First-principles data

According to PET-OMat-S (machine-learned potential), Fe5Si (P-62m) (remark: without LO-TO splitting) has a highest zone-center phonon of 354 cm-1.
At the GGA-PBEsol level, ScTiPbN (#164) (remark: without LO-TO splitting) shows a highest zone-center phonon of 569 cm-1.
According to rVV10, NpP (neptunium phosphide) (#221) has a computed band gap of 0.0 eV.
According to r²SCAN, Mn<sub>3</sub>Sn (#225) (remark: not the ground state) has a formation energy of 0.1 eV/atom.
According to r²SCAN, ordered Hg<sub>0.5</sub>Zn<sub>0.5</sub>Te (#6) has a mean distance from the Hg site to its 4 nearest neighbours of 2.831 Å.
At the EAM (force field) level, Pd<sub>8</sub>AgAu (#10) shows a volume of 15 Å³/atom.
According to CHGNet 0.3.0+D3(BJ) (machine-learned potential), wolframite indium orthotantalate (#13) has a volume of 12 Å³/atom. In the lab, InTaO4 (P2/c) shows a volume of 11.98 Å³/atom (diffraction).
According to MACE-MPA-0 (machine-learned potential), Au<sub>3</sub>Zn (#71) has a bulk modulus of 122 GPa.